Calculated properties

PBE gives Au6InSn [P4/mmm] (remark: doubtful) a volume of 19.3 Å³ per atom.

PBE predicts that TaNbSb₂ [Imm2, orthorhombic] has a volume of 21.4 Å³ per atom.

PBEsol predicts that Nb₂MoRu₉ [P4/mmm, tetragonal] (at a pressure of 6 GPa) has a volume of 14.0 Å³ per atom.

LDA predicts that Bi₆Te₅Se [P3m1, trigonal] (uniaxially strained by -1% along [11̄00]) has a volume of 32.2 Å³ per atom.

MACE-MPA-0 (machine-learned potential) gives Mg₂ZnO₃ [Pmmm, orthorhombic] (at a pressure of 6 GPa) a volume of 9.5 Å³ per atom.

PBEsol predicts that MgPbZr2S6 [Pmm2] (+0.5% biaxial strain in the (100) plane) has a volume of 27.3 Å³ per atom.

PBEsol gives cubic perovskite BaZrO₃ (-0.75% (001) biaxial strain) a volume of 14.7 Å³ per atom. Experimentally, unstrained BaZrO3 (Pm-3m) has a volume of 14.73 Å³/atom (diffraction).

PBE gives Ba₂ZrTaO₆ [P4/mmm, tetragonal] (uniaxially strained by -1% along [100]) a volume of 14.5 Å³ per atom.